Computed values

Ir₂NiSi₆ (space group No. 164), constrained to the Co₂NiSi₆ lattice; r2SCAN; resistivity at 300 K: 14.6 μΩ cm
Ba₃P₂O₂S₆ (space group No. 164); r2SCAN+rVV10 (remark: doubtful); hole mass (harmonic mean over directions): 0.758 m_e
SrTe (space group No. 194); PBEsol (remark: without LO-TO splitting); top optical phonon: 164 cm⁻¹
WReS₃Se (space group No. 156); vdW-DF2; energy of formation: -0.55 eV per atom
Ca3WO6 (space group P21/c), +2.25% shear strain between [100] and [010]; r2SCAN; calculated smallest direct gap: 3.860 eV
BI₃ (space group No. 176), under 8 GPa pressure; LDA; volume: 25.6 Å³ per atom [observed: BI3 (P63/m) at ambient pressure: volume 38.96 Å³/atom (diffraction)]
HfV₃P₂ (space group No. 107), (110) biaxial strain, ε = +0.75%; MS-B86bl; density of states within about 0.2 eV of the Fermi level: 0.723 states/eV per atom; energy relative to the unstrained cell: 2.039 meV/atom; mean in-plane stress, positive in tension: 3.308 GPa
Ag₂ZnGeTe₄ (space group No. 121); r2SCAN; lowest optical phonon at the zone centre (negative if imaginary): 33.68 cm⁻¹